Computed values

formula	space group	system	functional	remark	result	measured
Al₅CuS₈	No. 81	ISPIN = 1	r²SCAN+rVV10	-	volume per atom 20.1 Å^3/atom	-
PdScLu	No. 12	-	r2SCAN meta-GGA	-	modulus of rigidity (G) 35 GPa; Young's modulus of elasticity 93 GPa	-
CuZn2AlS4	I-42m	(101) surface	RPBE	on (101), O next to Cu and Zn, H to S	RPBE energy barrier for H₂O dissociation from the molecularly adsorbed state 0.47 eV; ETS for H₂O dissociation in RPBE -0.16 eV; RPBE dissociative adsorption energy of H₂O (adjacent fragments) -0.27 eV	-
Zr₃MnSe₇	No. 147	-	r²SCAN+rVV10	-	maximum local moment m_max 4.31 Bohr magnetons; saturation magnetisation μ_0M_s 0.00 T; energy by which FM order is favored over the best competing order -74 meV per magnetic atom	-
TaSbO4	Pna21	(110) surface	r2SCAN meta-GGA	-	surface formation energy 0.86 J m⁻²	-
β-MgMoO4	C2/m	-	r2SCAN meta-GGA	-	density 3.81 g/cm3; ΔE vs. competing phases -46 meV/atom; E_coh 5.61 eV per atom	-
β-trilithium tantalate	-	-	PBE0	-	Eg^PBE0 7.01 eV	smallest direct gap 4.85 eV (diffuse reflectance)
Bi₄BaLi₂O₁₂	No. 148	-	r²SCAN+rVV10	-	ΔEf -1.43 eV per atom	-
ordered SnSe₀.₅S₀.₅(011)	No. 26	-	r²SCAN+rVV10	-	surface formation energy 0.38 J m⁻²	-
LiTaSiO5	Pnma	-	r2SCAN meta-GGA	-	ΔEf -2.98 eV per atom	-
Fe₄YP₂	No. 136	double counting: fixed, kelvin: 600	r²SCAN+DMFT at 600 K with a fixed double counting	-	spectral weight on magnetic ions normalised to the total at the poorer edge of the DMFT energy gap, assigned 0 if there is no gap or a broad band sets it 0.00 %	-
GaBi₂TlO₆	No. 27	-	HSE06 hybrid DFT	-	calculated Eg^dir 2.19 eV; calculated electronic band gap Eg with SOC included 2.11 eV	-
Bi₁₃Lu₃O₂₄(11-20)	No. 146	-	r2SCAN meta-GGA	perhaps lowered by a distortion	surface formation energy 0.49 J m⁻²	-
Pt₂Rh	No. 71	-	r²SCAN+rVV10	-	bulk modulus B 256 GPa	-
Ti4Al2Bi	P4/nmm	-	r2SCAN meta-GGA	-	surface energy γ of the lowest-energy face in its most stable termination 0.53 J m⁻²; work function Φ for the most stable facet and termination 4.05 eV	-
W₃₁N₄₈	No. 5	-	r2SCAN meta-GGA	-	ΔEf -0.45 eV per atom	-
GaHoO₃(110)	No. 206	-	r2SCAN meta-GGA	-	surface formation energy 1.51 J m⁻²	-
Y₅Ge₃	No. 193	-	r²SCAN+rVV10	-	modulus of rigidity (G) 57 GPa; Young's modulus of elasticity 137 GPa	-
Ga₄PdRbGe₂	No. 123	-	r²SCAN+rVV10	-	volume per atom 20.1 Å^3/atom	-
Y2MgNSe2F	P-1	-	r2SCAN meta-GGA	-	volume per atom 18.9 Å^3/atom	-
CoSn₂ (cobalt distannide)	No. 140	-	r2SCAN meta-GGA	-	density 9.03 g/cm3; ΔE vs. competing phases 116 meV/atom; E_coh 3.60 eV per atom; DOS at EF 0.29 per eV per atom	-
CrVTi₂BC₃	No. 63	-	r2SCAN meta-GGA	-	total magnetic moment per atom 0.00 μB per atom	-
Cs₈N₂₂O₂	No. 7	-	r2SCAN meta-GGA	-	density 3.37 g/cm3; ΔE vs. competing phases 20 meV/atom; E_coh 3.93 eV per atom	-
LuGeO₃	No. 92	-	r2SCAN meta-GGA	-	bulk modulus B 150 GPa	-
ordered Mg₀.₇₅Cd₀.₂₅S(310)	No. 221	-	r²SCAN+rVV10	-	surface formation energy 0.76 J m⁻²	-
IrGe2	Cmce	(111) surface	r2SCAN meta-GGA	-	surface formation energy 1.09 J m⁻²	-
OsSbAs	No. 31	-	r²SCAN+rVV10	-	total magnetic moment per atom 0.00 μB per atom	-
CdRbAs	No. 129	-	r2SCAN meta-GGA	-	modulus of rigidity (G) 15 GPa; Young's modulus of elasticity 38 GPa	-
AgK₅P₂	No. 194	-	r2SCAN meta-GGA	-	volume per atom 32.7 Å^3/atom	-
TcSn₃Zr₁₂O₃₂	No. 42	-	r2SCAN meta-GGA	-	volume per atom 11.4 Å^3/atom	-
SnMgNa₂Se₄	No. 121	-	GGA-PBEsol	-	calculated Eg^dir 1.71 eV	-
Sc₄Ca₃O₉	No. 12	-	GGA-PBEsol	-	total magnetic moment per atom 0.00 μB per atom	-